Calculated properties

Task: estimate the MACE-MPA-0+D3(BJ) (machine-learned potential) result for Si substituting for N in Ge3N4 (I-43d) (1 in 16).
Answer: ΔE_sub 2.25 eV

Q: What does DFT-LDA give for a 2D slab of FePS3 (C2/m, no. 12) (thickness of 2 layers)?
A: The largest single-site spin moment (m_max) is 2.943 μ_B.

Q: What does DFT-LDA give for Sc2InN3(100) surface (C2/m, no. 12) (thickness t = 9.5 Å)?
A: The mean nearest-neighbour (NN) spacing is 2.152 Å, the film thickness t from the outermost nuclear positions is 7.842 Å and the minimum interatomic distance is 2.087 Å.

Task: estimate the HSE06@PBE result for SrCd2P2(0001) surface (P-3m1, no. 164) (thickness t = 22.0 Å).
Answer: calculated direct gap Eg,dir 1.377 eV
In experiments on SrCd2P2 (P-3m1), the band gap is 1.29 eV (a direct gap, at 298 K, by photoluminescence, on a powder).

Q: What does PBE+D3(BJ) give for a neutral titanium vacancy defect (VTi) in TiSnS3Se (P3m1, no. 156) (supercell size: 24 atoms)?
A: The mean outward displacement of first-shell atoms from the defect site is 0.027 Å and the max. displacement of host atoms is 0.138 Å.

Task: estimate the PW91 result for a (11-20) film of ZnSiAsSb (about 8 Å thick (on the ordered crystal's own axes), with P for the outermost As).
Answer: VBM depth below vacuum 4.99 eV

Task: estimate the PBE+D3(BJ) result for a 2D slab of TaNbWS6 (Cm, no. 8) (1L).
Answer: mean nearest-neighbour (NN) spacing 2.440 Å, thickness d from the bottommost to the topmost atom 3.176 Å, unit-cell parameter a 3.261 Å and lattice constant b 16.98 Å

Q: What does r2SCAN meta-GGA give for a neutral germanium vacancy defect (VGe) (next to 4 Pd, 2 Pt and 2 Si) in PtPdGeSi (Pm, no. 6) (32-atom supercell, referenced to the pure elements) (remark: doubtful: it includes the strain energy of another functional's geometry)?
A: The defect formation enthalpy ΔHf is 0.38 eV.